Relaxed structures from a DFT study of Co on Ti's site in SrTiO3 (Pm-3m)

They can include metastable forms and reference structures, such as a clean host or a free molecule. Learned potentials proposed many of the starting structures, and made any amorphous part.

A periodic cell (1 Co, 36 O, 12 Sr and 11 Ti atoms, net moment 3 μB), relaxed in HSE06 with forces of up to 0.12 eV/Å left:
60
Lattice="3.9067 7.8133 3.9067 3.9067 3.9067 -7.8133 -3.9067 7.8133 -3.9067" pbc="T T T"
O 1.928 7.845 -9.764
O 0.027 9.859 -9.766
O 1.949 15.433 -9.766
Ti 1.934 9.691 -9.747
O -1.942 9.775 -7.791
O 1.948 9.823 -7.835
Sr 0.004 11.73 -7.824
Sr 3.865 11.749 -7.847
O 1.95 13.673 -7.81
Sr 3.865 15.587 -7.846
Ti 1.976 5.858 -5.867
O 3.797 5.861 -5.864
O 1.912 7.831 -5.899
O 3.929 9.702 -5.875
Ti -1.947 9.779 -5.854
O 1.987 11.71 -5.856
O 3.928 13.645 -5.888
O -0.003 13.652 -5.873
Ti 1.944 13.659 -5.867
O 0.001 9.787 -5.847
Ti 1.967 9.754 -5.848
O 2.011 15.625 -5.847
O -1.966 5.907 -3.9
O 1.898 5.88 -3.9
Sr -0.017 7.835 -3.892
Sr 3.922 7.79 -3.922
Sr -3.867 7.851 -3.876
O 2.007 9.746 -3.914
O 5.872 9.719 -3.913
O -1.952 9.766 -3.91
Sr -0.006 11.709 -3.897
Sr 3.88 11.738 -3.892
O 1.941 13.664 -3.929
O 5.811 13.669 -3.928
Sr 3.867 15.613 -3.884
O 1.919 3.916 -1.957
Ti 1.937 5.871 -1.966
O -1.95 8.006 -1.954
Co -1.954 9.766 -1.954
Ti 5.834 9.763 -1.981
O 5.795 11.72 -1.966
O -0.029 13.58 -1.954
O 3.861 13.718 -1.96
O 1.895 15.627 -1.967
O -0.023 1.981 -1.926
O -0.023 5.923 -1.939
O 1.994 7.794 -1.914
O 3.951 9.721 -1.948
O 0.108 9.764 -1.95
Ti 1.929 9.767 -1.947
O 2.017 11.719 -1.94
Ti 1.977 13.675 -1.927
Sr 0.04 3.876 0.033
O 1.958 5.802 0.021
Sr 3.944 7.826 -0.024
O 2.002 9.769 0.021
Sr 3.932 11.701 -0.016
Ti 1.971 5.934 1.933
O 1.978 7.781 1.95
Ti 1.952 9.766 1.953

A periodic cell (1 Co, 36 O, 12 Sr and 11 Ti atoms, charge +3, net moment 2 μB), relaxed in DD-RSH-CAM with forces of up to 0.10 eV/Å left:
60
Lattice="3.9067 7.8133 3.9067 3.9067 3.9067 -7.8133 -3.9067 7.8133 -3.9067" pbc="T T T"
O 0.418 12.983 -9.802
O 1.386 12.095 -9.701
O 1.98 9.841 -7.875
O 2.052 5.831 -7.763
O 1.979 13.818 -7.778
Sr 3.959 15.636 -7.75
Sr -0.132 11.613 -7.617
O 1.955 15.586 -5.95
Ti 1.753 5.848 -5.869
O 2.088 7.792 -5.899
O 5.701 7.86 -5.852
O 0.051 9.733 -5.903
Ti 1.948 9.753 -5.867
Ti 5.786 9.759 -5.883
O 3.91 9.853 -5.863
O 1.948 11.766 -5.925
O 3.915 17.552 -5.861
O 1.965 3.918 -5.828
O -0.005 5.891 -5.841
Ti -2.009 9.717 -5.825
O -0.006 13.649 -5.807
Ti 5.84 13.59 -5.848
O 3.951 13.684 -5.798
Ti 1.954 13.672 -5.721
O 2.054 5.905 -3.961
O -1.861 9.853 -3.966
Sr 0.028 11.747 -3.983
O -2.011 5.909 -3.891
Sr 0.056 7.844 -3.944
O 1.961 9.793 -3.929
O 5.863 9.809 -3.912
Sr 3.876 11.677 -3.912
O 1.965 13.679 -3.886
Sr 3.845 15.648 -3.88
O 1.956 17.537 -3.927
Sr 3.87 7.889 -3.846
O 1.897 3.95 -2.011
Ti 1.979 5.887 -1.972
O -0.064 6.038 -2.016
O 2.021 7.833 -1.962
O 3.912 9.785 -1.96
Ti 5.909 9.795 -1.965
Co -1.659 10.025 -2.048
O -0.019 13.633 -1.977
O 0.018 1.938 -1.94
O -1.891 3.907 -1.94
Ti -1.937 5.674 -1.936
O 0.047 9.651 -1.924
Ti 2.036 9.769 -1.934
O 1.946 11.728 -1.928
Ti 1.841 13.652 -1.888
O 1.937 15.615 -1.944
Sr 0.025 3.925 -0.061
O 1.905 5.873 -0.015
Sr 0.079 7.774 0.037
Sr 3.906 7.829 -0.015
O 1.975 9.78 0.024
Sr 3.939 11.647 0.015
O 1.974 7.821 1.934
Sr 3.811 7.721 3.765

A periodic cell (1 Co, 36 O, 12 Sr and 11 Ti atoms, charge +3, net moment 6 μB), relaxed in DD-RSH-CAM with forces of up to 0.17 eV/Å left:
60
Lattice="3.9067 7.8133 3.9067 3.9067 3.9067 -7.8133 -3.9067 7.8133 -3.9067" pbc="T T T"
Ti 1.939 9.596 -9.737
O 1.926 11.798 -9.706
O 0.854 12.526 -9.698
O 1.948 9.782 -7.862
O 2.106 5.861 -7.752
O 1.943 13.842 -7.832
Sr 3.967 15.652 -7.732
Sr -0.183 11.597 -7.605
O 1.891 11.786 -5.975
O 1.984 15.597 -5.959
Ti 1.73 5.872 -5.857
O -0.019 5.966 -5.859
O 2.083 7.814 -5.874
O 5.566 7.876 -5.892
O 0.013 9.724 -5.87
Ti 1.941 9.763 -5.859
O 3.885 9.922 -5.888
O 3.903 17.599 -5.885
Ti -2.03 9.713 -5.79
Ti 5.756 9.747 -5.836
Ti 5.835 13.608 -5.841
O 3.937 13.65 -5.802
Ti 1.928 13.684 -5.727
Sr 7.664 11.615 -4.051
O 2.08 5.88 -3.998
Sr 0.027 11.755 -3.979
O 1.953 17.557 -3.951
Sr 0.013 3.859 -3.868
O -2.013 5.933 -3.897
Sr 0.058 7.853 -3.921
O -1.948 9.814 -3.94
O 1.971 9.838 -3.942
O 5.835 9.797 -3.948
Sr 3.861 11.69 -3.903
O 1.941 13.675 -3.901
Sr 3.829 15.662 -3.886
Sr 3.841 7.891 -3.819
O 0.003 1.98 -1.973
O 1.915 3.954 -1.985
O -0.059 5.963 -2.018
O 1.932 7.865 -2.004
O 3.916 9.753 -1.961
O 0.084 9.877 -1.965
Co -1.661 10.053 -2.037
O 5.833 11.745 -1.967
O -0.033 13.582 -1.969
O 1.883 15.631 -1.967
Ti 1.955 5.882 -1.924
O 3.89 5.896 -1.918
Ti 2.024 9.786 -1.925
Ti 5.882 9.811 -1.931
O 2.039 11.767 -1.915
Ti 1.834 13.651 -1.882
Sr -0.016 3.955 -0.067
O 1.907 5.913 -0.046
Sr 3.881 7.829 0.006
O 1.958 9.772 0.011
Sr 0.089 7.792 0.065
O 1.991 7.833 1.938
O 1.948 11.715 1.938

A periodic cell (1 Co, 36 O, 12 Sr and 11 Ti atoms, charge +2, net moment 3 μB), relaxed in DD-RSH-CAM with forces of up to 0.20 eV/Å left:
60
Lattice="3.9067 7.8133 3.9067 3.9067 3.9067 -7.8133 -3.9067 7.8133 -3.9067" pbc="T T T"
O 1.952 7.845 -9.764
O 0.001 9.786 -9.777
O 1.909 13.742 -7.918
O 2.014 5.873 -7.802
Sr -0.025 7.831 -7.805
O -1.94 9.757 -7.801
O 1.949 9.766 -7.818
Sr 0.034 11.688 -7.779
O 3.929 5.816 -5.867
Ti 1.803 5.861 -5.87
O 1.95 7.813 -5.86
Ti -1.963 9.774 -5.886
Ti 1.947 9.753 -5.859
O 3.911 9.764 -5.862
Ti 5.829 9.903 -5.862
O 1.956 11.735 -5.886
O 5.856 11.725 -5.852
O 0.008 13.668 -5.851
O 3.915 13.685 -5.863
O -1.964 7.819 -5.836
O -0.012 9.773 -5.823
Ti 1.951 13.683 -5.812
O 1.957 15.628 -5.848
Sr 0.017 3.896 -3.903
O 2.029 5.846 -3.947
Sr -3.872 7.818 -3.903
Sr 3.871 7.827 -3.862
Sr -0.022 7.854 -3.872
O 5.858 9.681 -3.938
O 1.962 9.766 -3.897
Sr 0.035 11.683 -3.924
Sr 3.865 11.732 -3.912
O 1.956 13.669 -3.92
O -2.044 9.814 -3.812
O 1.962 3.901 -1.965
Ti -1.921 5.846 -1.953
O 0.018 5.838 -1.973
Co -1.896 9.686 -1.951
O -0.049 9.747 -1.981
O 3.887 9.751 -1.951
Ti 5.927 9.775 -1.973
O -1.937 11.633 -1.958
O 1.93 11.71 -1.952
O 5.824 11.691 -1.992
O -0.003 13.683 -1.953
O 3.895 13.672 -1.951
Ti 1.979 5.843 -1.946
O -1.904 7.846 -1.946
O 1.958 7.795 -1.935
Ti 2.062 9.755 -1.946
Ti 1.87 13.675 -1.917
Sr -0.038 3.949 -0.043
O 1.952 5.78 0.034
Sr 3.936 7.822 -0.013
Sr -0.033 7.852 -0.033
O 1.948 9.773 0.004
Sr 0.02 11.675 0.003
O 1.947 13.672 0.003
Ti 1.955 9.81 1.942
O 3.899 9.785 1.936

A periodic cell (1 Co, 36 O, 12 Sr and 11 Ti atoms, charge +2, net moment 7 μB), relaxed in DD-RSH-CAM with forces of up to 0.13 eV/Å left:
60
Lattice="3.9067 7.8133 3.9067 3.9067 3.9067 -7.8133 -3.9067 7.8133 -3.9067" pbc="T T T"
Sr 3.859 7.856 -7.86
O 1.889 13.742 -7.876
O 2.005 5.857 -7.786
O 1.946 9.744 -7.811
O -1.933 9.765 -7.796
Sr 0.011 11.673 -7.768
Sr 3.887 11.709 -7.758
Sr 3.96 15.655 -7.729
Ti 1.805 5.844 -5.876
O 3.875 5.846 -5.859
O 1.913 7.805 -5.855
Ti -1.965 9.776 -5.865
O 3.914 9.768 -5.874
Ti 5.834 9.9 -5.861
O 1.929 11.737 -5.898
O 3.905 13.671 -5.88
O 5.847 15.602 -5.853
O 3.9 17.581 -5.873
O -1.939 7.818 -5.823
Ti 1.942 9.739 -5.848
O -0.009 9.778 -5.805
O 5.845 11.726 -5.846
Ti 1.955 13.702 -5.847
O 1.965 15.63 -5.843
Sr -0.007 7.79 -3.951
Sr 0.055 11.758 -3.991
Sr 0.018 3.9 -3.881
O 2.012 5.851 -3.942
Sr 3.883 7.833 -3.876
O 5.867 9.687 -3.941
O 1.999 9.774 -3.913
Sr 3.867 11.745 -3.937
O 1.953 13.665 -3.922
Sr 3.889 15.644 -3.909
O -2.044 9.827 -3.833
O 0.006 1.959 -1.961
O 1.982 3.91 -1.967
O 0.018 5.785 -1.976
Ti 1.963 5.841 -1.951
O -1.887 7.735 -1.959
O 1.856 7.835 -1.952
O 0.035 9.718 -1.958
Ti 2.097 9.77 -1.952
Ti 5.928 9.774 -1.958
O -1.874 11.719 -1.959
O 1.85 11.679 -1.965
O 5.835 11.692 -1.986
O 3.883 13.634 -1.956
O 0.005 13.74 -1.962
Ti -1.911 5.895 -1.943
O 3.89 5.907 -1.938
Co -1.934 9.691 -1.944
O 3.916 9.746 -1.95
Ti 1.867 13.68 -1.932
O 1.949 5.809 0.022
Sr 3.946 7.827 0.005
O 1.986 9.77 0.006
O 1.948 13.632 -0.018
Sr 0.007 15.621 -0.015
Ti 1.962 9.825 1.937

A periodic cell (1 Co, 36 O, 12 Sr and 11 Ti atoms, charge +1, net moment 2 μB), relaxed in DD-RSH-CAM with forces of up to 0.20 eV/Å left:
60
Lattice="3.9067 7.8133 3.9067 3.9067 3.9067 -7.8133 -3.9067 7.8133 -3.9067" pbc="T T T"
O 1.952 7.818 -9.766
Ti 1.933 9.799 -9.783
O 1.902 11.772 -9.817
Sr 3.842 7.868 -7.877
O 1.948 5.868 -7.81
O 1.958 9.788 -7.819
Sr 0.014 11.701 -7.79
Sr 3.915 11.72 -7.803
Sr 3.92 15.619 -7.795
O 1.98 13.674 -7.727
Ti -1.971 9.756 -5.993
O 2.042 3.943 -5.884
Ti 1.82 5.85 -5.877
O -0.004 5.889 -5.86
O 5.79 7.761 -5.924
O 0.024 9.724 -5.882
Ti 5.81 9.742 -5.908
Ti 1.939 9.772 -5.853
O 3.915 9.792 -5.869
Ti 1.956 13.679 -5.879
O 3.91 17.567 -5.867
O 3.888 5.845 -5.835
O 2.06 7.774 -5.845
O -1.979 7.85 -5.767
O 1.946 11.711 -5.817
O -0.007 13.657 -5.845
O 3.915 13.668 -5.828
O 1.951 15.64 -5.833
Sr 3.907 15.627 -3.964
O 1.963 1.979 -3.911
O 1.922 5.818 -3.884
Sr 0.023 7.79 -3.889
Sr 3.891 7.842 -3.865
O 5.863 9.732 -3.912
O -1.932 9.757 -3.929
O 1.978 9.75 -3.913
Sr 0.035 11.749 -3.92
Sr 3.876 11.715 -3.945
O 1.944 13.709 -3.863
O 0.001 1.964 -1.963
Ti 1.957 5.869 -1.967
O 1.997 7.805 -1.958
Ti 1.932 9.774 -1.951
O 3.949 9.799 -1.956
Ti 5.855 9.753 -2.013
O 1.984 11.733 -1.955
Ti 1.89 13.656 -1.956
O 1.972 3.865 -1.852
O -0.005 5.882 -1.944
Co -1.858 9.774 -1.858
O 0.087 9.771 -1.94
O -0.004 13.636 -1.941
O 1.952 5.88 0.006
Sr 3.87 7.805 -0.028
O 1.974 9.763 0.01
Sr 3.852 11.72 0.006
O 1.956 13.658 0.002
O 1.968 7.796 1.968
Ti 1.953 9.764 1.95
Sr 3.845 7.766 3.841

A periodic cell (1 Co, 36 O, 12 Sr and 11 Ti atoms, charge -1), relaxed in DD-RSH-CAM with forces of up to 0.16 eV/Å left:
60
Lattice="3.9067 7.8133 3.9067 3.9067 3.9067 -7.8133 -3.9067 7.8133 -3.9067" pbc="T T T"
Sr 0.022 11.739 -11.695
O -0.002 9.773 -9.762
Sr 3.931 7.79 -7.786
O 1.949 9.769 -7.811
Sr 0.025 11.742 -7.847
O 1.949 13.672 -7.814
Ti 2 5.865 -5.854
O 3.907 5.855 -5.861
O -1.953 7.813 -5.857
O 1.955 7.814 -5.864
Ti 5.865 9.732 -5.852
O 0.002 9.762 -5.858
Ti 1.957 9.766 -5.864
O 3.903 9.765 -5.858
O 1.95 11.719 -5.866
Ti 1.947 13.668 -5.906
O 3.905 13.671 -5.866
Ti 5.858 13.673 -5.86
O 1.953 15.626 -5.862
O 5.856 15.624 -5.86
Ti -1.951 9.77 -5.815
O -1.951 5.864 -3.91
O 1.957 5.857 -3.904
Sr -0.029 7.834 -3.877
Sr 3.937 7.792 -3.938
O -1.949 9.765 -3.907
O 1.947 9.767 -3.91
O 5.857 9.764 -3.904
Sr -0.024 11.698 -3.871
Sr 3.91 11.716 -3.912
O 1.959 13.676 -3.909
O 5.856 13.672 -3.905
Sr 3.904 15.627 -3.915
Ti -1.961 5.894 -1.961
O 0.003 5.86 -1.957
O 3.903 5.864 -1.956
O -1.953 7.813 -1.955
Co -1.954 9.767 -1.953
O -0.001 9.768 -1.952
Ti 1.906 9.761 -1.96
O 3.906 9.767 -1.951
O 1.958 11.718 -1.953
O 5.854 11.721 -1.952
O 0.001 13.669 -1.958
Ti 1.968 13.671 -1.973
O 3.907 13.671 -1.954
O 0 1.955 -1.949
O 1.955 3.908 -1.949
Ti 1.948 5.859 -1.949
O 1.95 7.812 -1.95
Ti 5.842 9.765 -1.936
O 1.955 5.855 -0.003
Sr -0.027 7.833 -0.026
Sr 3.907 7.81 0.008
O 1.953 9.766 -0.002
O 5.855 9.765 0.001
Sr -0.027 11.701 -0.028
Sr 3.899 11.72 0.005
O 1.952 3.907 1.952
O 1.956 7.815 1.952

A periodic cell (1 Co, 36 O, 12 Sr and 11 Ti atoms, charge -2, net moment 3 μB), relaxed in DD-RSH-CAM:
60
Lattice="3.9067 7.8133 3.9067 3.9067 3.9067 -7.8133 -3.9067 7.8133 -3.9067" pbc="T T T"
O 1.927 7.781 -9.596
Sr 3.913 7.803 -7.788
O 1.954 9.916 -7.799
Sr 0.02 11.733 -7.84
Sr 3.886 15.609 -7.831
O 1.963 13.474 -7.702
O 1.965 7.821 -6.018
O 1.975 15.622 -6.021
O -0.026 5.899 -5.858
Ti 1.987 5.864 -5.853
O 0.008 9.737 -5.878
Ti 1.956 9.777 -5.866
O 3.892 9.83 -5.873
Ti 1.948 13.663 -5.897
O 3.903 17.58 -5.863
O 3.802 5.822 -5.847
Ti 5.865 9.744 -5.837
Ti -1.948 9.784 -5.824
O 3.906 13.641 -5.831
O 1.901 3.899 -5.685
O -1.977 7.81 -5.7
O 5.828 7.929 -5.677
O 1.908 11.704 -5.649
O -1.964 9.962 -4.019
O 1.921 6.039 -3.898
Sr -3.887 7.833 -3.89
Sr -0.006 7.828 -3.905
Sr 3.912 7.803 -3.908
O 1.984 9.583 -3.916
O 5.864 9.97 -3.904
Sr -0.021 11.71 -3.88
Sr 3.913 11.724 -3.907
O 5.853 13.506 -3.907
O 1.944 13.838 -3.876
Sr 3.909 15.627 -3.914
O 1.96 17.41 -3.937
O 1.997 3.916 -2.166
O -1.924 7.695 -2.137
O 2.004 11.721 -2.129
Ti -1.959 5.882 -1.976
O 3.931 9.721 -1.956
Co -1.954 9.766 -1.954
O 0.103 9.8 -1.968
Ti 1.918 9.77 -1.962
O 0.002 13.67 -1.951
Ti 1.971 13.681 -1.974
O 0.012 5.793 -1.941
Ti 1.95 5.857 -1.947
O 3.896 5.885 -1.936
Ti 5.841 9.766 -1.932
O 1.94 7.799 -1.796
O 1.951 5.707 -0.015
Sr -0.007 7.826 -0.025
Sr 3.903 7.816 0.006
O 1.959 9.931 0
Sr 3.898 11.719 -0.001
O 1.947 13.466 -0.003
O 1.978 7.842 1.782
O 3.905 9.795 1.924
Ti 1.953 9.766 1.953

A periodic cell (1 Co, 36 O, 12 Sr and 11 Ti atoms, charge -3, net moment 2 μB), relaxed in DD-RSH-CAM with forces of up to 0.18 eV/Å left:
60
Lattice="3.9067 7.8133 3.9067 3.9067 3.9067 -7.8133 -3.9067 7.8133 -3.9067" pbc="T T T"
Co 1.953 13.67 -9.765
O 1.93 7.784 -9.576
Sr 0.017 11.73 -7.854
Sr 3.911 3.919 -7.807
Sr 3.923 7.791 -7.791
O 1.95 9.943 -7.802
Sr 3.895 15.626 -7.822
O 1.962 13.448 -7.703
O 1.972 7.833 -6.057
O 1.967 15.617 -6.046
O 3.809 5.837 -5.862
O 0.016 9.719 -5.88
Ti 1.954 9.774 -5.862
O 3.889 9.821 -5.855
Ti 1.936 13.664 -5.901
Ti 5.855 13.675 -5.851
O 3.9 17.57 -5.863
Ti 1.989 5.875 -5.836
Ti -1.95 9.802 -5.836
O 3.903 13.647 -5.835
O 0.012 13.694 -5.849
O 1.918 3.893 -5.685
O -1.968 7.793 -5.689
O 5.824 7.918 -5.63
O 1.913 11.706 -5.649
O 1.903 6.062 -3.98
O -1.953 9.951 -4.015
Sr -0.027 7.848 -3.896
Sr 3.919 7.801 -3.917
O 1.979 9.591 -3.926
O 5.858 9.973 -3.884
Sr -0.019 11.708 -3.87
Sr 3.919 11.727 -3.901
O 5.854 13.505 -3.919
O 1.934 13.846 -3.886
Sr 3.905 15.619 -3.919
O 1.959 17.362 -3.945
O 1.993 3.83 -2.205
O -1.93 7.695 -2.145
O 1.998 11.737 -2.135
Ti -1.948 5.879 -1.972
Ti 1.948 5.862 -1.954
O 0.097 9.818 -1.971
O 3.932 9.753 -1.954
Ti 1.975 13.681 -1.979
O 3.884 13.706 -1.977
O -0.018 5.796 -1.931
Ti 1.915 9.75 -1.95
Ti 5.843 9.767 -1.939
O 0.01 13.671 -1.924
O 1.956 7.887 -1.764
Sr 0.002 7.825 -0.018
Sr 3.899 7.811 0.012
O 1.955 9.969 0.014
Sr 3.905 11.72 -0.009
O 1.964 13.462 -0.002
O 1.957 5.689 0.082
O 1.965 7.851 1.793
O 3.9 9.767 1.923
Ti 1.961 5.828 1.955

A periodic cell (1 Co, 36 O, 12 Sr and 11 Ti atoms, charge -1, net moment 4 μB), relaxed in DD-RSH-CAM with forces of up to 0.14 eV/Å left:
60
Lattice="3.9067 7.8133 3.9067 3.9067 3.9067 -7.8133 -3.9067 7.8133 -3.9067" pbc="T T T"
Sr 0.012 11.732 -11.706
Ti 1.943 9.784 -9.768
Sr 3.919 7.8 -7.799
O 1.943 9.746 -7.803
O -1.955 9.757 -7.801
Sr 0.012 11.732 -7.833
O 1.947 13.671 -7.824
Ti 1.977 5.861 -5.855
O 3.834 5.855 -5.863
O 5.857 7.885 -5.86
Ti 1.962 9.762 -5.861
O 3.9 9.791 -5.87
O 1.942 11.722 -5.873
Ti 1.946 13.671 -5.876
O 3.901 13.667 -5.882
O 1.951 15.622 -5.876
O 5.853 15.607 -5.858
O 3.898 17.564 -5.855
O -1.952 7.817 -5.844
O 1.939 7.82 -5.849
Ti -1.949 9.768 -5.845
O -0.001 9.768 -5.845
O 1.932 5.851 -3.899
Sr -0.016 7.823 -3.892
Sr 3.921 7.802 -3.923
O -1.948 9.768 -3.897
O 1.974 9.775 -3.914
O 5.861 9.788 -3.903
Sr -0.014 11.707 -3.888
Sr 3.911 11.72 -3.908
O 1.954 13.682 -3.919
O 5.831 13.672 -3.906
Sr 3.909 15.625 -3.911
Ti 1.943 5.863 -1.953
O 3.906 5.858 -1.969
O -1.952 7.74 -1.954
O 1.966 7.806 -1.965
Co -1.954 9.766 -1.954
O 0.071 9.77 -1.951
Ti 1.928 9.764 -1.959
O 3.926 9.753 -1.954
O 1.978 11.726 -1.965
O 0.008 13.688 -1.959
Ti 1.965 13.668 -1.958
O 3.886 13.686 -1.953
O 0.005 1.959 -1.931
O 1.964 3.904 -1.94
O 0.006 5.835 -1.944
Ti 5.846 9.77 -1.949
O 5.834 11.713 -1.943
O 1.963 5.879 -0.011
Sr -0.014 7.825 -0.015
Sr 3.902 7.813 0.004
O 1.981 9.767 -0.001
Sr -0.014 11.707 -0.015
Sr 3.9 11.718 0.001
O 1.951 13.651 -0.004
Ti 1.961 5.841 1.954
O 1.96 7.832 1.95
Ti 1.952 9.766 1.953

A periodic cell (1 Co, 36 O, 12 Sr and 11 Ti atoms, charge -2, net moment 1 μB), relaxed in DD-RSH-CAM:
60
Lattice="3.9067 7.8133 3.9067 3.9067 3.9067 -7.8133 -3.9067 7.8133 -3.9067" pbc="T T T"
O 1.941 7.776 -9.596
Sr 0.005 7.815 -7.821
Sr 3.918 7.803 -7.788
O 1.961 9.909 -7.797
Sr 0.023 11.728 -7.839
Sr 3.881 15.61 -7.835
O 1.961 13.481 -7.698
O 1.968 7.813 -6.014
O 1.959 15.625 -6.019
O -0.015 5.877 -5.857
Ti 2.005 5.865 -5.852
O 0.01 9.741 -5.885
Ti 1.958 9.777 -5.864
O 3.89 9.824 -5.863
Ti 1.948 13.666 -5.897
O 3.903 17.564 -5.863
O 3.843 5.837 -5.844
Ti 5.867 9.747 -5.838
Ti -1.948 9.784 -5.826
O 3.905 13.653 -5.822
O 1.929 3.9 -5.686
O -1.96 7.805 -5.702
O 5.834 7.934 -5.687
O 1.91 11.703 -5.653
O -1.963 9.955 -4.023
O 1.937 6.037 -3.9
Sr -3.881 7.834 -3.886
Sr -0.019 7.837 -3.892
Sr 3.925 7.797 -3.922
O 1.968 9.585 -3.914
O 5.862 9.969 -3.903
Sr -0.023 11.718 -3.881
Sr 3.913 11.728 -3.901
O 5.87 13.507 -3.904
O 1.947 13.834 -3.872
O 1.957 17.411 -3.941
O 1.994 3.914 -2.161
O -1.929 7.689 -2.128
O 1.975 11.716 -2.127
O 0.014 5.798 -1.951
Ti -1.961 5.879 -1.976
O 3.92 9.742 -1.957
Co -1.954 9.766 -1.954
O 0.062 9.786 -1.97
Ti 1.901 9.771 -1.963
O 0.001 13.684 -1.95
Ti 1.972 13.685 -1.974
Ti 1.949 5.859 -1.949
O 3.894 5.88 -1.929
Ti 5.841 9.765 -1.933
O 1.935 7.804 -1.8
O 1.943 5.714 -0.016
Sr -0.013 7.829 -0.025
Sr 3.901 7.818 0.005
O 1.942 9.928 -0.004
Sr 3.899 11.718 -0.006
O 1.949 13.467 -0.004
O 1.964 7.846 1.782
O 3.906 9.782 1.915
Ti 1.954 9.766 1.953

A periodic cell (1 Co, 36 O, 12 Sr and 11 Ti atoms, net moment 3 μB), relaxed in DD-RSH-CAM with forces of up to 0.15 eV/Å left:
60
Lattice="3.9067 7.8133 3.9067 3.9067 3.9067 -7.8133 -3.9067 7.8133 -3.9067" pbc="T T T"
O 1.944 7.825 -9.757
O 0.005 9.797 -9.771
Ti 1.93 9.782 -9.766
Co 1.957 13.674 -9.676
O 1.954 5.864 -7.817
Sr 3.858 7.842 -7.815
O 1.968 9.807 -7.826
Sr 0.032 11.737 -7.84
Sr 3.892 11.731 -7.812
O 1.95 13.67 -7.728
Ti -1.95 9.777 -5.993
Ti 2.003 5.844 -5.869
O -0.026 5.889 -5.854
O 1.935 7.819 -5.859
O 3.905 9.746 -5.863
O 0.003 9.78 -5.893
Ti 1.957 13.676 -5.862
O 3.842 5.851 -5.822
O -1.966 7.864 -5.756
Ti 1.944 9.764 -5.844
O 1.967 11.722 -5.811
O 5.858 11.705 -5.846
O -0.009 13.655 -5.831
O 3.921 13.672 -5.841
O 1.969 15.635 -5.842
O 1.952 1.969 -3.916
O 1.928 5.817 -3.882
Sr 0.037 7.779 -3.903
Sr 3.902 7.804 -3.928
O 5.866 9.724 -3.917
O -1.95 9.759 -3.93
O 1.958 9.753 -3.916
Sr 3.904 11.727 -3.913
Sr 7.777 11.69 -3.917
Sr 0.043 11.757 -3.897
O 1.948 13.721 -3.876
Sr 3.934 15.604 -3.923
O 0.002 5.862 -1.953
Ti 1.947 5.87 -1.957
O -1.948 7.846 -2.017
O 1.974 7.793 -1.961
O 3.93 9.745 -1.962
Ti 1.906 9.763 -1.952
Ti 5.824 9.754 -2.019
O -1.956 11.679 -2.026
O 1.982 11.725 -1.967
O 5.826 11.714 -1.983
O -0.012 13.661 -1.958
O 1.949 3.872 -1.852
O 0.069 9.765 -1.927
Ti 1.981 13.665 -1.936
O 1.938 5.886 0.006
Sr 3.886 7.799 -0.021
O 1.976 9.765 0.005
Sr -0.002 11.707 -0.008
Sr 3.879 11.731 -0.024
O 1.948 13.646 -0.003
Ti 1.957 5.847 1.909
O 3.9 9.775 1.932
Ti 1.963 9.765 1.951

A periodic cell (36 O, 12 Sr and 12 Ti atoms), relaxed in DD-RSH-CAM with forces of up to 0.11 eV/Å left:
60
Lattice="3.9067 7.8133 3.9067 3.9067 3.9067 -7.8133 -3.9067 7.8133 -3.9067" pbc="T T T"
O 0.001 9.792 -9.772
Ti 1.952 9.722 -9.73
Ti 1.928 13.627 -9.722
O 1.961 5.868 -7.823
Sr 3.891 7.78 -7.778
O 1.96 9.763 -7.827
Sr -0.014 11.701 -7.787
Sr 3.893 11.693 -7.79
O 1.958 13.674 -7.825
Sr 3.891 15.597 -7.783
Sr 3.887 19.51 -7.774
O 3.924 5.833 -5.866
O 0.022 5.887 -5.862
O 1.993 7.816 -5.862
O 0.018 9.742 -5.87
O 3.923 9.797 -5.865
O 1.937 11.719 -5.876
O 3.919 13.645 -5.867
O 1.986 15.62 -5.866
O 5.84 15.638 -5.872
Ti 1.916 5.85 -5.827
Ti -1.98 9.736 -5.817
Ti 5.823 9.723 -5.822
Ti 1.922 9.753 -5.826
Ti 5.837 13.627 -5.831
Ti 1.937 13.66 -5.817
O 1.963 5.855 -3.916
Sr -0.016 7.79 -3.871
Sr 3.892 7.793 -3.874
O -1.942 9.762 -3.924
O 1.955 9.769 -3.918
O 5.867 9.759 -3.924
Sr -0.019 11.689 -3.872
Sr 3.887 11.697 -3.872
O 1.965 13.666 -3.921
Sr 3.89 15.607 -3.877
O 0.017 1.984 -1.955
O 1.992 3.913 -1.96
O 0.002 5.834 -1.96
O 3.914 5.884 -1.957
O -1.919 7.82 -1.957
O 1.93 7.818 -1.967
O 3.909 9.738 -1.96
O 0.011 9.798 -1.954
O 1.991 11.728 -1.956
O 5.843 11.715 -1.969
O 0.02 13.652 -1.966
O 1.944 15.633 -1.97
Ti 1.946 5.826 -1.917
Ti 1.941 9.736 -1.922
Ti 5.858 9.755 -1.911
Ti 1.911 13.644 -1.912
O 1.957 5.868 -0.015
Sr 3.893 7.795 0.025
O 1.96 9.763 -0.005
O 5.862 9.769 -0.016
Sr 3.895 11.696 0.027
O 1.959 13.682 -0.016
O 1.94 3.92 1.938
O 1.995 7.826 1.95
